Calculated properties

PET-OMat-S (machine-learned potential) run on SnInAg2Sb2 in R3m, -2.25% uniaxial strain along [0001] finished: strain energy = 1.036 meV/atom, tension-positive uniaxial stress = -0.522 GPa
r2SCAN meta-GGA run on BeNa2GeSe3S in P1 finished: hole effective mass (harmonic mean over directions) = 0.566 m₀, highest Gamma-point phonon wavenumber of the calculated cell = 525.8 1/cm, alloy formation enthalpy from the I-4 parent compounds Na2BeGeSe4 and Na2BeGeS4 = 1.02 meV/atom
MACE-MPA-0 (machine-learned potential) run on Sn2Pb2MgS5 in Imm2, on the lattice of MgPb2Sn2Se5 (remark: doubtful: the cells may differ in a second way, such as a distortion that only some of them made, so their differences needn't come from the stated change) finished: lowest optical phonon frequency at Γ (imaginary shown as negative) = -151.4 1/cm
vdW-DF3-opt2 run on In4N2PAs in P-42m finished: mean atomic volume = 21.0 A^3/atom
HSE06 hybrid DFT run on AlGaYAs3 in C222_1 finished: mean atomic volume = 26.4 A^3/atom
DFT (PBEsol) run on V6N in P-31m finished: lowest optical phonon frequency at Γ (imaginary shown as negative) = -70.29 1/cm
HSE06 hybrid DFT run on InPdTi in Cmcm finished: N(E) within ~0.2 eV of EF = 0.363 states/eV per atom, spin polarization near EF = -3.72 %, max. atomic spin moment ms = 0.702 Bohr magnetons
BLYP run on PbAuAsO4 in P-1 finished: conduction-band effective mass = 0.64 m₀
rVV10 run on TlLi3 in Fm-3m, at 4.5 GPa finished: N(E) within ~0.2 eV of EF = 0.357 states/eV per atom, mean magnitude of the group velocity on the Fermi surface = 9.001 10⁵ m/s
r2SCAN meta-GGA run on ordered MgBiAs0.5P0.5 in C2 finished: formation energy per atom = -0.25 eV atom⁻¹
r2SCAN meta-GGA run on RuMo2Al in Ama2 finished: λ = 0.602, electron mean free path at 300 K = 3.715 nm
DFT (PBEsol) run on Zn3Ni2Ru in P4/mmm finished: mean atomic volume = 12.0 A^3/atom
DFT-LDA run on Cd2Sn4Se5Te in P3m1 finished: N(E) within ~0.4 eV of EF = 0.153 states/eV per atom
DFT (PBEsol) run on ordered InAs0.5P0.25Sb0.25 in I-4, +2% biaxial strain in the (001) plane, other dimensions held (remark: without LO-TO splitting) finished: highest-frequency Γ mode without LO–TO splitting = 276 1/cm
RPA@r2SCAN run on GeSiO4 in I-4 finished: formation energy per atom = -2.42 eV atom⁻¹
r2SCAN meta-GGA run on K2BaTa2O7 in I4/mmm finished: calculated VBM–CBM gap = 2.58 eV
SevenNet-0 (machine-learned potential) run on Ru2LuP2 in I4/mmm (remark: without LO-TO splitting) finished: highest-frequency Γ mode without LO–TO splitting = 363 1/cm
DFT (PBEsol) run on Au2InScSe3S in P1 (remark: doubtful) finished: static dielectric constant = 20.5
DFT-LDA run on MgCu2GeSe4 in I-42m finished: mean atomic volume = 22.1 A^3/atom
PET-OMAD-S (machine-learned potential) run on AuSc2Zn in Fm-3m finished: formation energy per atom = -0.62 eV atom⁻¹
DFT (PBEsol) run on NbLi3S3Te in R3m, +1% biaxial strain in the (0001) plane finished: lowest optical phonon frequency at Γ (imaginary shown as negative) = 54.94 1/cm, average high-frequency dielectric constant = 3.608, static refractive index n(0) averaged over directions = 1.899, birefringence n∥ − n⊥ relative to the optic axis = 0.100
rev-vdW-DF2 run on 1T-NbTe2 in P-3m1 finished: mean atomic volume = 27.8 A^3/atom; vs experimental value: NbTe2 (C2/m): volume = 26.20 Å³/atom (diffraction)
DFT-LDA run on BaLi2AsP in I4mm (remark: doubtful: the gap is so narrow that the bands may be crossed or inverted) finished: calculated smallest direct gap = 0.217 eV
MS-B86bl run on ordered Mg0.25Hg0.5Zn0.25Te in P-4m2 finished: conduction-band effective mass = 0.05 m₀